Calculated properties

1. Ga₃AlP₃Sb (R3m): GFN1-xTB (tight binding) elastic constant C44 28.10 GPa, highest zone-centre vibration of the computed cell 365.1 cm⁻¹, Poisson's ratio (Hill average) 0.301, Vickers hardness (empirical estimate) 4.683 GPa, longitudinal speed of sound in a polycrystal 5.219 km/s, transverse speed of sound in a polycrystal 2.783 km/s
2. HfSnO₄ (Cmmm): PET-MAD-S 1.6 (machine-learned potential) volume 12.3 Å³/atom
3. RuIrGa2 (P4/mmm): HLE17 density of states within about 0.4 eV of the Fermi level 0.362 states/eV per atom
4. TaNi₃ (Pm3̄m): PBEsol volume 12.0 Å³/atom [experimental value: TaNi3 (Pmmn): volume = 12.34 Å³/atom (diffraction)]
5. SrCaBi₂F₁₀ (C2): SOGGA hole mass (harmonic mean over directions) 2.216 m_e
6. ZrTeHBr (R3m): r²SCAN+D3(BJ) formation energy -1.21 eV/atom
7. Ti4CoPd (P4/mmm): rev-vdW-DF2 density of states within about 0.2 eV of the Fermi level 0.784 states/eV per atom, spin polarisation near the Fermi level 1.99 %, largest spin moment on one atom 0.481 μB
8. AgCuCl₆ (P312): LDA (remark: without LO-TO splitting) highest zone-center phonon 278 cm-1
9. NaLi₂AgI₄ (I4̄2m), -1.5% uniaxial strain along [110]: HSE06 calculated smallest direct gap 4.200 eV
10. RhAl (P4/mmm), on the lattice of AgAl: r2SCAN mean distance to the nearest neighbour 2.845 Å, mean distance from the Rh site to its 12 nearest neighbours 2.857 Å
11. CdGaSbS (R3m): PET-MAD-S 1.6 (machine-learned potential) elastic constant C44 20.36 GPa, Poisson's ratio (Hill average) 0.298, longitudinal speed of sound in a polycrystal 4.019 km/s, transverse speed of sound in a polycrystal 2.156 km/s, elastic Debye temperature 238.4 K
12. B₄AsSb₃ (R3m): TASK calculated smallest direct gap 1.125 eV
13. Cs₂PoI₆ (I4/m), +3% biaxial strain in the (001) plane: r2SCAN lattice constant a 8.727 Å, lattice constant c 11.64 Å, density 4.633 g/cm³, mean distance to the nearest neighbour 3.287 Å, shortest distance from Po to its first shell of neighbours 3.006 Å, longest distance from Po to its first shell of neighbours 3.020 Å
14. Sr2CdO2ClBr (I4mm): r2SCAN lowest optical phonon at the zone centre (negative if imaginary) 57.73 cm⁻¹, mean electronic relative permittivity 3.643, long-wavelength refractive index (mean over directions) 1.909, birefringence (extraordinary less ordinary index) -0.005
15. Al₃Co₄Si₄ (I4̄3m): MS-B86bl volume 14.0 Å³/atom
16. Ba₂ZrSnO₆ (R3̄): rigid-ion Morse (force field) volume 14.4 Å³/atom
17. Pd7Li (Fm-3m): r2SCAN lowest optical phonon at the zone centre (negative if imaginary) 93.39 cm⁻¹
18. Rb₅H₄Cl (Immm): SOGGA lowest optical phonon at the zone centre (negative if imaginary) 29.47 cm⁻¹, mean electronic relative permittivity 2.813, long-wavelength refractive index (mean over directions) 1.677
19. KZn2Cd2As3 (R-3m): LDA volume 22.6 Å³/atom
20. Ga₃NPSb (P3m1): PBEsol lowest optical phonon at the zone centre (negative if imaginary) 44.61 cm⁻¹
21. rock-salt CaO (Fm-3m): AFQMC cohesive energy 5.514 eV/atom [experimental value: cohesive energy = 1062.5 kJ/mol (298.15 K, enthalpy of atomisation at 298 K)]
22. CdVO₃ (Cmcm): PBEsol lowest optical phonon at the zone centre (negative if imaginary) 60.72 cm⁻¹
23. LiVTe2 (P63/mmc), -1% biaxial strain in the (0001) plane: BEEF-vdW energy relative to the unstrained cell 1.566 meV/atom, mean in-plane stress, positive in tension -1.117 GPa
24. ordered Hf₀.₇₅Zr₀.₂₅O₂ (Pm): r²SCAN+D3(BJ) mean electronic relative permittivity 5.428, long-wavelength refractive index (mean over directions) 2.330
25. Hg3ZnTe4 (Pm), -1.2% uniaxial strain along [100]: PET-MAD-S 1.6+D3(BJ) (machine-learned potential) lowest optical phonon at the zone centre (negative if imaginary) 13.42 cm⁻¹
26. LiFeO6Cl (P312): TM largest spin moment on one atom 1.599 μB
27. Ba2SiS4 (P21/m), on the lattice of Sr2SiS4: r2SCAN (remark: without LO-TO splitting) highest zone-center phonon 557 cm-1
28. Hf2Pd3Ag (P4mm): PET-OMat-S (machine-learned potential) formation energy -0.67 eV/atom
29. BiSbIn₂O₆ (Pmn2₁), -1% uniaxial strain along [001]: PBEsol static dielectric constant 49.4
30. Y2ZnSi (Amm2): r²SCAN+SOC formation energy -0.68 eV/atom
31. ordered Sn₂.₅Si₁.₅Pb (R3m): PBEsol (remark: without LO-TO splitting) highest zone-center phonon 417 cm-1
32. Cs₂OsZnC₆N₆ (Fm3̄m): PBEsol calculated band gap 4.32 eV